Simulation summary

[AM05] BaCu2S2 in I4/mmm, +0.75% uniaxial strain along [110]: calculated smallest direct gap = 0.435 eV [expt.: unstrained BaCu2S2 (α, Pnma): band gap = 2.3 eV]
[DFT (PBEsol)] Mn2Mo3Ni3Pt2 in P4/mmm, in the Mn2Fe3Pt2Ni3 lattice: transverse speed of sound in a polycrystal = 3.112 km/s, elastic Debye temperature = 450.4 K
[r2SCAN meta-GGA] LaMnNSi in P4/nmm (remark: doubtful; without LO-TO splitting): highest zone-center phonon frequency = 713 cm⁻¹
[r2SCAN meta-GGA] Mn4Mo5Ta in P4/mmm (remark: doubtful): density of states within about 0.2 eV of the Fermi level = 0.965 states/eV per atom, spin polarisation near the Fermi level = 40.62 %, shear modulus (Hill average) = 49.19 GPa, Young's modulus (Hill average) = 133.5 GPa, elastic constant C11 = 224.1 GPa, elastic constant C12 = 143.7 GPa
[HSE06 hybrid DFT] Al4FeGa2Sc2 in I4/mmm, in the Sc2FeAl4Si2 lattice: bulk modulus = 114 GPa
[HSE06 hybrid DFT] Co2In4Y3 in P-6: density of states within about 0.2 eV of the Fermi level = 0.495 states/eV per atom
[r2SCAN meta-GGA] Al2As5B2Ga in R3m: lattice constant a = 3.769 Å, lattice constant c = 46.70 Å, density = 4.509 g/cm³, mean distance to the nearest neighbour = 2.239 Å
[MACE-MPA-0 (machine-learned potential)] GeMn4SiV2 in I4mm: formation energy = -0.36 eV per atom
[r2SCAN+SOC] As2Nb2P in Cm (remark: doubtful: it includes the strain energy of another functional's geometry): formation energy = -0.62 eV per atom
[rMS-RPBEl] CaCoGe in Pnma, at 6 GPa: density of states within about 0.4 eV of the Fermi level = 0.709 states/eV per atom, enthalpy relative to the P4/nmm structure = 80.06 meV/atom
[DFT (PBEsol)] Au5GePb in P4/mmm: volume = 19.3 Å³ per atom
[WC] Pd2Ta3 in I4/mmm, +3% (100) biaxial strain, out-of-plane dimension fixed: calculated band gap = 0.00 eV
[HSE06 hybrid DFT] MgN2V in R-3m, alternating spin-up and spin-down (10-11) planes (remark: doubtful: it includes the strain energy of another functional's geometry): energy relative to the ferromagnetic start = 24.59 meV per V atom
[RPA@PBEsol] GaHfNiPd in F-43m (remark: doubtful: it includes the strain energy of another functional's geometry): formation energy = -0.62 eV per atom
[HSEsol] KN3 in R-3m: calculated band gap = 5.47 eV
[rSCAN] AsNb3P3Ta in Cm: density of states within about 0.2 eV of the Fermi level = 0.128 states/eV per atom
[LDA (VWN)] I in I4/mmm (remark: doubtful): mean Fermi velocity = 12.13 10⁵ m/s
[r2SCAN+D3(BJ)] C4H8N10S8 in P-1: lowest optical phonon at the zone centre (negative if imaginary) = 39.92 cm⁻¹
[optB88-vdW] AgPd5 in C2/m: density of states within about 0.2 eV of the Fermi level = 1.684 states/eV per atom
[r2SCAN+rVV10] 6R-Se2Ta, (0001) in-plane biaxial strain of -1%: density of states within about 0.2 eV of the Fermi level = 0.593 states/eV per atom, energy relative to the unstrained cell = 2.815 meV/atom, mean in-plane stress, positive in tension = -2.050 GPa
[HSE06 hybrid DFT] M-carbon (C) in C2/m: calculated band gap = 4.71 eV [expt.: C (diamond, Fd-3m): band gap = 5.3 eV (298 K)]
[OFR2] GeMgP2 in I-42d: volume = 21.8 Å³ per atom
[r2SCAN+D3(BJ)] C6H4ClNO2 in P1, external pressure of 2 GPa: lattice constant a = 3.463 Å, lattice constant b = 6.657 Å, lattice constant c = 6.779 Å, density = 1.915 g/cm³, mean distance to the nearest neighbour = 1.205 Å, shortest distance from H to its first shell of neighbours = 1.065 Å [expt.: C6H4ClNO2 (P1): a = 3.678, b = 6.937, c = 7.037 Å (single crystal, 90 K, single-crystal X-ray diffraction, on the paper's own axes)]
[DFT (PBEsol)] ClCs2CuI5Mn in Fmm2, parallel spins: largest spin moment on one atom = 3.557 μB
[HSE06 hybrid DFT] FeLi4N2 in Immm (remark: doubtful: the run may have ended in a false, metastable or unconverged electronic or spin state): density of states within about 0.2 eV of the Fermi level = 0.143 states/eV per atom, spin polarisation near the Fermi level = 38.33 %, largest spin moment on one atom = 2.812 μB
[DFT (PBEsol)] LiNbTe2 in P63/mmc: hole mass (harmonic mean over directions) = 0.882 m_e, shear modulus (Hill average) = 36.64 GPa, Young's modulus (Hill average) = 90.35 GPa, elastic constant C11 = 115.8 GPa, elastic constant C12 = 30.35 GPa
[WC] FeNi5 in Pmmm: density of states within about 0.2 eV of the Fermi level = 1.130 states/eV per atom, spin polarisation near the Fermi level = -69.02 %, largest spin moment on one atom = 2.638 μB
[MACE-MPA-0 (machine-learned potential)] Al3Sc5 in P4/mmm: shear modulus (Hill average) = 40.04 GPa, Young's modulus (Hill average) = 99.81 GPa, elastic constant C11 = 105.9 GPa, elastic constant C12 = 18.30 GPa, elastic constant C13 = 65.06 GPa, elastic constant C33 = 115.8 GPa
[DFT (PBEsol)] Sr4Hg5La in P4/mmm: elastic constant C33 = 60.36 GPa, elastic constant C44 = 23.31 GPa, Poisson's ratio (Hill average) = 0.271, longitudinal speed of sound in a polycrystal = 2.779 km/s, transverse speed of sound in a polycrystal = 1.559 km/s, elastic Debye temperature = 166.8 K
[r2SCAN meta-GGA] Mg8SeTe7 in Fmm2, (100) in-plane biaxial strain of -0.75%: mean electron effective mass = 0.23 electron masses
[rigid-ion Morse (force field)] O3SrZn2 in Immm: shear modulus (Hill average) = 59.79 GPa, Young's modulus (Hill average) = 154.6 GPa, Poisson's ratio (Hill average) = 0.293, longitudinal speed of sound in a polycrystal = 5.786 km/s, transverse speed of sound in a polycrystal = 3.129 km/s, elastic Debye temperature = 453.2 K
[r2SCAN meta-GGA] Fe3Ti13 in Amm2: calculated band gap = 0.00 eV